First-principles data

Within optB88-vdW, Sc$_2$Si$_3$ (#44) is found to have a formation energy per atom of -0.51 eV/atom. PtTe2 (P-3m1) (-2.4% biaxial strain in the (0001) plane, other dimensions held) was studied in rSCAN, where its average DOS within approximately ±0.2 eV of the Fermi level equals 0.393 states/eV per atom, its mean carrier speed at the Fermi energy equals 5.482 10⁵ m/s, its strain energy equals 19.90 meV atom⁻¹ and its mean in-plane stress (negative in compression) equals -5.314 GPa. Ti$_2$W$_2$Co$_2$CuPt (#69) was studied in r2SCAN+rVV10, where its formation energy per atom equals -0.06 eV/atom. Within DFT (LDA), lanthanum fluoride selenide (LaSeF) (#129) (in the unit cell of LaSF) is found to have a calculated minimum vertical band gap of 0.754 eV. In experiments on unstrained LaSeF (P4/nmm), the band gap is 2.2 eV.